C12H12S4 (P21/c): theory against experiment

Volume
- calculated, r2SCAN+D3(BJ): 10.02 Å³/atom
- calculated, r2SCAN+D3(BJ)-ATM: 10.16 Å³/atom
- calculated, PET-MAD-S 1.6+D3(BJ) (machine-learned potential): 10.09 Å³/atom
- calculated, HSE06+D3(BJ): 10.11 Å³/atom
- calculated, DFT (LDA): 9.139 Å³/atom
- calculated, rVV10: 10.06 Å³/atom
- measured: 10.66 Å³/atom (296 K, diffraction)